Calculated properties

At the PBE0@PBE level, a (11-20) slab of CdBeSeTe in P3m1, no. 156 (film 8.3 angstroms in thickness) shows a theoretical E<sub>g</sub>^dir of 3.270 eV. According to WC, Li3AgPCl in R3m, #160 has a theoretical E<sub>g</sub>^dir of 2.119 eV. Experimentally, bulk SiC (cubic, F-43m) has a smallest direct gap of 6.0 eV (300 K). At the GGA-PBEsol level, a (110) slab of 3C-silicon carbide in F-43m, no. 216 (9.2 Å slab, dangling bonds saturated with H) shows a theoretical E<sub>g</sub>^dir of 1.901 eV. At the rSCAN level, fluorite-type strontium fluoride shows a theoretical E<sub>g</sub>^dir of 7.627 eV. At the GGA-PBEsol level, a (010) slab of SiSn in Cm, no. 8 (4.2 Å slab, dangling bonds saturated with H) shows a theoretical E<sub>g</sub>^dir of 1.755 eV. According to PBE+D3(BJ), a (100) slab of NaAg<sub>2</sub>SbS<sub>4</sub> in I-42m, no. 121 (film 6.1 angstroms in thickness) has a theoretical E<sub>g</sub>^dir of 1.325 eV. Measurements on bulk GaP (zincblende, F-43m) find a smallest direct gap of 2.78 eV (300 K, at zone centre). At the PBE+D3 level, a (110) slab of zinc-blende gallium phosphide in F-43m, no. 216 (film 7.8 angstroms in thickness) shows a theoretical E<sub>g</sub>^dir of 1.909 eV. According to GGA-PBE, a (110) slab of half-Heusler TiPtGe in F-43m, no. 216 (film 10.6 angstroms in thickness) (remark: doubtful: the gap is so narrow that the bands may be crossed or inverted) has a theoretical E<sub>g</sub>^dir of 0.067 eV. According to GGA-PBE, a (110) slab of SiGeO<sub>4</sub> in I4<sub>1</sub>md, no. 109 (film 6.5 angstroms in thickness) has a theoretical E<sub>g</sub>^dir of 3.006 eV. At the LDA level, a nanosheet of germanane (germanium monohydride) in P-3m1, no. 164 (N = 2 layers) shows a theoretical E<sub>g</sub>^dir of 1.097 eV. Experiment gives bulk HgTe (F-43m) a band gap of 0 eV (a semimetal, at an unstated temperature). At the HSE06@PBE level, a (10-10) slab of cinnabar mercury telluride (film 15.1 angstroms in thickness) shows a theoretical E<sub>g</sub>^dir of 1.381 eV. At the HSE06@PBE level, a (010) slab of BaSrF<sub>2</sub>I<sub>2</sub> in P2<sub>1</sub>/m, no. 11 (film 9.1 angstroms in thickness) shows a theoretical E<sub>g</sub>^dir of 5.179 eV.